Experimentally, Ba2V4Te3O18 (C2/c) has a volume of 15.09 Å³/atom (293 K, diffraction). Ba2V4Te3O18 [C2/c] was studied in DFT (PBE) (remark: it relaxed far from the starting structure), where its average volume per atom equals 16.4 Å3/atom. Measurements on Li2ZnGe (F-43m) find a = 6.114 Å (cubic, single crystal, 173 K, single-crystal X-ray diffraction). Within optB88-vdW, lithium zinc germanide (Li₂ZnGe) [F4̄3m] is found to have an a of 6.154 Å. As measured, TmPO4 (I41/amd) has a = 6.839, c = 5.986 Å (tetragonal). xenotime thulium phosphate was studied in DFT (r2SCAN), where its a equals 6.802 Å. Within DFT (LDA), bismuth magnesium vanadium oxide (BiMg₂VO₆) [Pnma] is found to have a total (electronic + ionic) dielectric constant of 13.1. orthorhombic iron disilicide was studied in vdW-DF2, where its magnetization M equals 0.00 μB per atom. Within HISS, α-Zn₂BaAs₂ [Pnma] (on the r2SCAN structure) is found to have a theoretical smallest direct gap of 0.97 eV. Nb₂CAs MAX phase [P6₃/mmc] was studied in r2SCAN+D3, where its heat of formation equals -0.78 eV/atom. double perovskite lanthanum magnesium titanate (on the r2SCAN structure) was studied in hybrid DFT (HSE06), where its theoretical smallest direct gap equals 4.94 eV. Within BEEF-vdW, β-gallium(III) oxide is found to have a second-order elastic constant C33 of 300 GPa, a second-order elastic constant C44 of 39.1 GPa and a second-order elastic constant C66 of 88.7 GPa. Within DFT (r2SCAN), BST50 (BaSrTi₂O₆) [Fm3̄m] is found to have an a of 7.923 Å. Within DFT (r2SCAN), powellite (calcium molybdate) is found to have an optical dielectric constant of 3.75. malayaite (SnCaSiO₅) was studied in DFT (LDA), where its heat of formation equals -2.85 eV/atom. Measurements on NiF2 (P42/mnm) find a bulk modulus of 119 GPa. Within AM05, rutile nickel(II) fluoride [P4₂/mnm] is found to have a bulk modulus B0 of 118 GPa. When NaF (Fm-3m) is measured, the C44 is 28.2 GPa (298 K, ultrasonic pulse superposition). Within B3LYP, rock-salt sodium fluoride is found to have a second-order elastic constant C33 of 101 GPa, a second-order elastic constant C44 of 29.2 GPa and a second-order elastic constant C66 of 29.2 GPa. Experiment gives Co3S4 (Fd-3m) a volume of 14.84 Å³/atom (diffraction). Within rVV10, Co3S4 [Fd-3m] is found to have an average volume per atom of 14.9 Å3/atom. Experiment gives AuCu3 (Pm-3m) a C44 of 66.3 GPa (single crystal). Within HSEsol, L12 AuCu₃ is found to have a second-order elastic constant C33 of 189 GPa, a second-order elastic constant C44 of 77.0 GPa and a second-order elastic constant C66 of 77.0 GPa. In experiments on Bi12TiO20 (I23), a = 10.175 Å. Within PBE+D3, Bi12TiO20 [I23] is found to have an a of 10.196 Å. Within BLYP, paraguanajuatite (bismuth(III) selenide) (remark: it relaxed far from the starting structure; from a calculation that gave no moduli) is found to have a second-order elastic constant C11 of 41.0 GPa, a second-order elastic constant C12 of 9.6 GPa, a second-order elastic constant C13 of -0.2 GPa, a second-order elastic constant C33 of -0.3 GPa, a second-order elastic constant C44 of 0.2 GPa and a second-order elastic constant C66 of 15.7 GPa. copper(I) nitride (Cu₃N) [Pm3̄m] was studied in r2SCAN+rVV10, where its cohesion energy equals 4.05 eV/atom. cubic spinel cadmium chromite was studied in r2SCANh (remark: in its own antiferromagnetic order), where its magnetization M equals 0.00 μB per atom. Measurements on Pd3Fe (Pm-3m) find a formation enthalpy of -63.99 kJ/mol (high-temperature direct synthesis calorimetry). Within optB88-vdW, L12 Pd₃Fe is found to have a heat of formation of -0.09 eV/atom. When Pd3Ta (I4/mmm) is measured, the volume is 15.01 Å³/atom (diffraction). TiAl3-type Pd₃Ta was studied in BLYP, where its average volume per atom equals 16.3 Å3/atom. vacancy-ordered double perovskite cesium hexaiodostannate was studied in AM05, where its heat of formation equals -0.90 eV/atom. Experimentally, Fe2P (P-62m) has a bulk modulus of 165 GPa (powder). Fe2P [P-62m] was studied in AM05, where its bulk modulus B0 equals 239 GPa. When GdNi (Cmcm) is measured, the formation enthalpy is -60 kJ/mol, or -0.31 eV per atom (by direct synthesis calorimetry). Within r2SCAN+D3, intermetallic GdNi [Cmcm] is found to have a heat of formation of -0.32 eV/atom. Experimentally, ZnSe (F-43m) has a = 5.67 Å (cubic). Within vdW-DF3-opt2, zinc-blende ZnSe [F-43m] is found to have an a of 5.688 Å. half-Heusler TiCoSb [F-43m] was studied in RPBE, where its local spin moment on Ti equals 0.00 Bohr magnetons and its local spin moment on Co equals 0.00 Bohr magnetons. In experiments on CdFe2O4 (Fd-3m), the formation enthalpy is -1065 kJ/mol (298 K). spinel cadmium ferrite [Fd3̄m] was studied in PBE+D3, where its heat of formation equals -1.16 eV/atom. PtAs2 [Pa-3] was studied in vdW-DF2, where its isotropic modulus of rigidity equals 60.6 GPa, its orientation-averaged Young's modulus equals 149 GPa, its isotropic transverse contraction ratio equals 0.232, its second-order elastic constant C11 equals 205 GPa, its second-order elastic constant C12 equals 37.1 GPa and its second-order elastic constant C13 equals 37.1 GPa. Measurements on KFeO2 (Pbca) find a volume of 15.55 Å³/atom (diffraction). potassium ferrite (KFeO₂) [Pbca] was studied in LAK, where its average volume per atom equals 15.7 Å3/atom. When Ag2MoO4 (Fd-3m) is measured, a = 9.313 Å (spinel type). spinel silver molybdate was studied in r2SCANh, where its a equals 9.300 Å. intermetallic LaTi₂Al₂₀ [Fd3̄m] was studied in r2SCAN+D4, where its magnetization M equals 0.00 μB per atom.